YPb3 (Pm-3m): calculated and measured properties

### Volume
| source | value | notes |
|---|---|---|
| expt. | 27.89 Å³/atom | diffraction |
| expt. | 28.05 Å³/atom | diffraction |
| PET-OMAD-S (machine-learned potential) | 27.8 Å³/atom | calculated |
| HSE06 | 28.52 Å³/atom | calculated |
| r2SCAN | 28.71 Å³/atom | calculated |
| SCAN | 28.07 Å³/atom | calculated |
| WC | 27.74 Å³/atom | calculated |
| OFR2 | 27.76 Å³/atom | calculated |
| r2SCAN+rVV10 | 28.15 Å³/atom | calculated |
| LDA | 26.74 Å³/atom | calculated |
| PBE | 29.39 Å³/atom | calculated |
| optB88-vdW | 29.57 Å³/atom | calculated |
| PBEsol | 27.74 Å³/atom | calculated |
| PW91 | 29.11 Å³/atom | calculated |
| AM05 | 27.85 Å³/atom | calculated |
| vdW-DF-cx | 28.31 Å³/atom | calculated |

### Formation energy
| source | value | notes |
|---|---|---|
| expt. | -112.1 kJ/mol, or -0.2905 eV/atom | formation enthalpy, direct isoperibol calorimetry |
| r2SCAN+rVV10 | -0.404 eV/atom | calculated |
| the RPA on formation and cohesion (on PBEsol's orbitals) | -0.35 eV/atom | calculated |
| PBEsol | -0.368 eV/atom | calculated |
| r2SCAN | -0.366 eV/atom | calculated |
| PET-OMat-S (machine-learned potential) | -0.3 eV/atom | calculated |
| optB88-vdW | -0.307 eV/atom | calculated |
| LDA | -0.425 eV/atom | calculated |
| PBE | -0.302 eV/atom | calculated |
| AM05 | -0.339 eV/atom | calculated |

### Band gap
| source | value | notes |
|---|---|---|
| expt. | 0 eV | L1_2, a metal, no gap |
| r2SCAN+SOC | 0.00 eV | calculated |
| r2SCAN+rVV10 | 0.00 eV | calculated |
| PW91 | 0.00 eV | calculated |
| PBE | 0.00 eV | calculated |
| OFR2 | 0.00 eV | calculated |
| mBEEF | 0.00 eV | calculated |
| LDA | 0.00 eV | calculated |
| GW (G₀W₀@PBE) | 0.00 eV | calculated |
| HSE06 | 0.00 eV | calculated |
| PBEsol | 0.00 eV | calculated |
| SCAN | 0.00 eV | calculated |
| optB88-vdW | 0.00 eV | calculated |
| LDA (VWN) | 0.00 eV | calculated |
| r2SCAN | 0.00 eV | calculated |